{"compound": "ZnMgSr4Sb4", "space_group": "No. 8", "system": "(001) plane strained biaxially by -0.75%", "method": "PBEsol", "hole mass (harmonic mean over directions) [m_e]": 0.258, "energy relative to the unstrained cell [meV/atom]": 0.747, "mean in-plane stress, positive in tension [GPa]": -0.477}
{"compound": "RhSc2Mg", "space_group": "No. 123", "method": "PBEsol", "remark": "without LO-TO splitting", "highest zone-center phonon frequency [cm-1]": 242}
{"compound": "Cu2SiSe3", "space_group": "No. 8", "system": "Cm-type ordering", "method": "PET-OMat-S (machine-learned potential)", "bulk modulus [GPa]": 57}
{"compound": "InAlFe3Si3", "space_group": "No. 2", "system": "(001) plane strained biaxially by +2%", "method": "HSE06", "calculated smallest direct gap [eV]": 1.097, "mean in-plane stress, positive in tension [GPa]": 6.811}
{"compound": "PbBeZn2S4", "space_group": "P3m1", "method": "HLE17", "calculated smallest direct gap [eV]": 1.667}
{"compound": "C4H5N3O5", "space_group": "No. 2", "system": "2 GPa", "method": "PET-OMat-S+D3(BJ) (machine-learned potential)", "volume [Å³/atom]": 8.6, "measured": "C4H5N3O5 (P-1) at ambient pressure: volume = 9.84 Å³/atom (170 K, diffraction)"}
{"compound": "GaSrBO4", "space_group": "No. 62", "method": "TASK", "calculated band gap [eV]": 5.87}
{"compound": "PtRhMo2", "space_group": "No. 65", "method": "PBEsol+DMFT", "largest lasting moment of a d shell in the paramagnet [μB]": 0.116, "largest instantaneous moment of a d shell [μB]": 1.774, "mass enhancement of the quasiparticles": 1.132}
{"compound": "Ga", "space_group": "R-3m", "system": "-1.5% biaxial strain in the (0001) plane", "method": "HSE06", "density of states within about 0.4 eV of the Fermi level [states/eV per atom]": 0.146}
{"compound": "GaInNb4C2", "space_group": "No. 187", "system": "-2.4% biaxial strain parallel to (0001), zero out-of-plane strain", "method": "PET-MAD-S 1.6 (machine-learned potential)", "energy relative to the unstrained cell [meV/atom]": 19.45, "mean in-plane stress, positive in tension [GPa]": -9.061}
{"compound": "AlScAg2STe3", "space_group": "No. 1", "method": "MACE-MPA-0 (machine-learned potential)", "bulk modulus [GPa]": 35}
{"compound": "MnFe", "space_group": "P-6m2", "system": "P-6m2 order with 56% unlike pairs", "method": "PBEsol+DMFT", "largest lasting moment of a d shell in the paramagnet [μB]": 0.377, "largest instantaneous moment of a d shell [μB]": 2.114, "mass enhancement of the quasiparticles": 1.535}
{"compound": "hexagonal GaInO3", "space_group": "No. 194", "system": "+1.5% [1-100]/[0001] shear strain", "method": "HSE06", "calculated band gap [eV]": 3.29, "measured": "unstrained GaInO3 (β-Ga2O3 type, C2/m): band gap = 3.3 eV (approximate)"}
{"compound": "C7H7ClO4", "space_group": "No. 2", "method": "r²SCAN+D3(BJ)", "calculated band gap [eV]": 2.90}
{"compound": "VNbS2Se2", "space_group": "No. 164", "system": "nonmagnetic calculation", "method": "r²SCAN+rVV10", "volume [Å³/atom]": 19.7}
{"compound": "CuMn4Te8", "space_group": "No. 216", "method": "r2SCAN", "net magnetic moment [μB/atom]": 1.03}
{"compound": "N2O", "space_group": "Pnma", "method": "rev-vdW-DF2", "calculated band gap [eV]": 5.66}
{"compound": "Ga2In2AsSb3", "space_group": "No. 166", "system": "cell parameters taken from In2Ga2PSb3", "method": "r2SCAN", "bulk modulus [GPa]": 69}
{"compound": "CoIrRu4Si2", "space_group": "No. 115", "method": "LDA", "density of states within about 0.2 eV of the Fermi level [states/eV per atom]": 1.141, "spin polarisation near the Fermi level [%]": -9.98, "largest spin moment on one atom [μB]": 0.721}
{"compound": "CuLaCaS3", "space_group": "No. 63", "method": "MACE-MPA-0 (machine-learned potential)", "shear modulus (Hill average) [GPa]": 22.62, "Young's modulus (Hill average) [GPa]": 58.75, "Poisson's ratio (Hill average)": 0.298, "longitudinal speed of sound in a polycrystal [km/s]": 4.364, "transverse speed of sound in a polycrystal [km/s]": 2.339, "elastic Debye temperature [K]": 274.8}
{"compound": "Y4CSn2", "space_group": "No. 139", "method": "SevenNet-l3i5 (machine-learned potential)", "elastic constant C44 [GPa]": 11.57, "Poisson's ratio (Hill average)": 0.334, "longitudinal speed of sound in a polycrystal [km/s]": 4.221, "transverse speed of sound in a polycrystal [km/s]": 2.106, "elastic Debye temperature [K]": 236.4}
{"compound": "ScMgSi6", "space_group": "No. 123", "system": "cell parameters taken from MgScGa6", "method": "PET-OMat-S (machine-learned potential)", "bulk modulus [GPa]": 44}
{"compound": "Pd6NbTa", "space_group": "No. 187", "method": "PBEsol+DMFT", "calculated band gap [eV]": 0.00}
{"compound": "CaO", "system": "under uniaxial strain of -2.4% in the [110] direction", "method": "HSE06", "calculated band gap [eV]": 5.23, "measured": "unstrained CaO (rock-salt, Fm-3m): band gap = 7.09 eV"}